{"formula": "wurtzite AlSb", "sg": "P63mc", "case": "(10-10) surface, 11.3 Å film", "xc": "HSE06@PBE", "theoretical smallest valence-to-conduction band gap at the same k-point [eV]": 1.631, "experiment": "bulk AlSb (F-43m): smallest direct gap 2.22 eV"}
{"formula": "rock-salt SrS", "sg": "Fm-3m", "case": "(110) surface, 8.5 Å film", "xc": "HSE06@PBE", "theoretical smallest valence-to-conduction band gap at the same k-point [eV]": 3.140, "experiment": "bulk SrS (NaCl type, Fm-3m): smallest direct gap 4.83 eV (single crystal, 2 K, direct gap at X point)"}
{"formula": "Al₆As₅P", "sg": "Cm", "case": "(010)-oriented surface, 12.1 Å slab", "xc": "HSE06@PBE", "theoretical smallest valence-to-conduction band gap at the same k-point [eV]": 2.260}
{"formula": "rubidium trisulfide (Rb₂S₃)", "sg": "Cmc2₁", "case": "(100)-oriented surface, 3.7 Å slab", "xc": "HSE06@PBE", "theoretical smallest valence-to-conduction band gap at the same k-point [eV]": 2.740}
{"formula": "β-TaNO", "sg": "P21/c", "case": "(010) surface, 10.1 Å film", "xc": "DFT-PBE", "theoretical smallest valence-to-conduction band gap at the same k-point [eV]": 0.661, "experiment": "bulk TaNO (P21/c): smallest direct gap 2.67 eV (powder, optical)"}
{"formula": "InGaPAs", "sg": "R3m", "case": "(112̄0)-oriented surface, 4.1 Å slab", "xc": "HSE06@PBE", "theoretical smallest valence-to-conduction band gap at the same k-point [eV]": 2.547}
{"formula": "hexagonal lanthanum chloride", "sg": "P6₃/m", "case": "(0001)-oriented surface, 6.5 Å slab", "xc": "r2SCAN+D4", "theoretical smallest valence-to-conduction band gap at the same k-point [eV]": 4.303, "experiment": "bulk LaCl3 (P63/m): optical gap 6.53 eV (10 K, luminescence excitation spectrum)"}
{"formula": "NbSe₂Br₂", "sg": "P1̄", "case": "2D form, 1 layer thick", "xc": "DFT-HSE06", "theoretical smallest valence-to-conduction band gap at the same k-point [eV]": 2.023}
{"formula": "K₂Be₂AsP", "sg": "P6̄m2", "case": "(112̄0)-oriented surface, 5.7 Å slab", "xc": "HSE06@PBE", "theoretical smallest valence-to-conduction band gap at the same k-point [eV]": 2.371}
{"formula": "3C-SiC", "sg": "F-43m", "case": "(110) surface, 4.6 Å film, hydrogen-capped", "xc": "DFT (LDA)", "theoretical smallest valence-to-conduction band gap at the same k-point [eV]": 2.957, "experiment": "bulk SiC (cubic, F-43m): smallest direct gap 6.0 eV (300 K)"}
{"formula": "CdI2-type hafnium diselenide", "case": "2D form, 1 layer thick", "xc": "DFT (LDA)", "theoretical smallest valence-to-conduction band gap at the same k-point [eV]": 1.300, "experiment": "bulk HfSe2 (1T, P-3m1): smallest direct gap 2.02 eV (reflectivity)"}
{"formula": "ordered AlP₀.₄As₀.₆", "sg": "Imm2", "xc": "DFT-PBEsol", "theoretical smallest valence-to-conduction band gap at the same k-point [eV]": 1.321}
{"formula": "Tl3AsSe3", "sg": "R3m", "case": "(11-20) surface, 14.7 Å film", "xc": "WC", "theoretical smallest valence-to-conduction band gap at the same k-point [eV]": 0.865, "experiment": "bulk Tl3AsSe3 (R3m): band gap 1.3 eV"}
{"formula": "MgSbSe₃", "sg": "R3̄", "case": "2D form, 1 layer thick", "xc": "PBE+D3", "theoretical smallest valence-to-conduction band gap at the same k-point [eV]": 1.155}
{"formula": "4H-tin disulfide", "case": "2D form, layer count 3", "xc": "PBE+D3(BJ)", "theoretical smallest valence-to-conduction band gap at the same k-point [eV]": 1.600, "experiment": "bulk SnS2 (P-3m1): smallest direct gap 2.88 eV (optical measurement)"}
{"formula": "Ga₂AlAsSb₂", "sg": "P3m1", "case": "(112̄0)-oriented surface, 4.3 Å slab", "xc": "revPBE", "theoretical smallest valence-to-conduction band gap at the same k-point [eV]": 1.618}
{"formula": "PtS2", "sg": "P-3m1", "case": "sheet, 4 layers", "xc": "DFT (LDA)", "theoretical smallest valence-to-conduction band gap at the same k-point [eV]": 0.948}
{"formula": "wurtzite boron phosphide", "sg": "P6₃mc", "case": "(101̄0)-oriented surface, 8.3 Å slab", "xc": "DFT-PBE", "theoretical smallest valence-to-conduction band gap at the same k-point [eV]": 1.762, "experiment": "BP (F-43m): smallest direct gap 4.25 eV (film, photo- and electroreflectance)"}
{"formula": "InAlO3", "sg": "C2/m", "xc": "DFT-HSE06", "theoretical smallest valence-to-conduction band gap at the same k-point [eV]": 4.171}
{"formula": "Ag₃In₂BiO₆", "sg": "C2/m", "case": "(010)-oriented surface, 5.1 Å slab", "xc": "PBEsol0", "theoretical smallest valence-to-conduction band gap at the same k-point [eV]": 2.785}
{"formula": "α-germanium selenide", "sg": "Pnma", "case": "2D form, layer count 3", "xc": "DFT (LDA)", "theoretical smallest valence-to-conduction band gap at the same k-point [eV]": 0.570, "experiment": "GeSe (Pnma): smallest direct gap 1.52 eV (nanostructure, 4 layers, diffuse reflectance)"}
{"formula": "Ge2SSe", "sg": "Pmc21", "case": "sheet, 1 layer", "xc": "DFT (LDA)", "theoretical smallest valence-to-conduction band gap at the same k-point [eV]": 0.978, "experiment": "bulk Ge2SSe (alloy, Pnma): smallest direct gap 1.38 eV (polarised absorption and photoreflectance)"}
{"formula": "LaCuOSe", "sg": "P4/nmm", "case": "(100) surface, 8.0 Å film", "xc": "PW91", "theoretical smallest valence-to-conduction band gap at the same k-point [eV]": 1.513, "experiment": "bulk LaCuOSe (P4/nmm): band gap 2.8 eV (direct)"}
{"formula": "CsRbLu₂Se₄", "sg": "C2/m", "case": "(010)-oriented surface, 10.4 Å slab", "xc": "DFT-PBE", "theoretical smallest valence-to-conduction band gap at the same k-point [eV]": 1.826}
{"formula": "wurtzite InN", "sg": "P63mc", "case": "(10-10) surface, 15.5 Å film", "xc": "DFT-HSE06", "theoretical smallest valence-to-conduction band gap at the same k-point [eV]": 0.767, "experiment": "bulk InN (P63mc): band gap 0.7 eV (photoluminescence)"}
{"formula": "CsLiS", "sg": "P6₃/mmc", "case": "(112̄0)-oriented surface, 8.5 Å slab", "xc": "DFT-r2SCAN", "theoretical smallest valence-to-conduction band gap at the same k-point [eV]": 2.613}
{"formula": "YAl₃N₄", "sg": "Cm", "case": "(010)-oriented surface, 8.2 Å slab", "xc": "HSE06@PBE", "theoretical smallest valence-to-conduction band gap at the same k-point [eV]": 3.053}
{"formula": "ScInO₃", "sg": "R3̄", "case": "(0001)-oriented surface, 9.5 Å slab", "xc": "r2SCAN+rVV10", "theoretical smallest valence-to-conduction band gap at the same k-point [eV]": 3.515}
{"formula": "Sb₂SSeTe", "sg": "R3m", "case": "2D form, 1 layer thick", "xc": "HSE03", "theoretical smallest valence-to-conduction band gap at the same k-point [eV]": 1.251}
{"formula": "gallium(II) sulfide (GaS)", "sg": "R3̄m", "xc": "DFT-HSE06", "theoretical smallest valence-to-conduction band gap at the same k-point [eV]": 2.459, "experiment": "GaS (3-layer polytype, R-3m): band gap 2.55 eV (film, room-temperature photoluminescence)"}
{"formula": "Pb2ZrTiO6", "sg": "Amm2", "case": "(010) surface, 8.0 Å film", "xc": "BLYP", "theoretical smallest valence-to-conduction band gap at the same k-point [eV]": 2.913}
{"formula": "GaAlNAs", "sg": "P3m1", "case": "(11-20) surface, 5.4 Å film", "xc": "DFT-PBE", "theoretical smallest valence-to-conduction band gap at the same k-point [eV]": 0.807}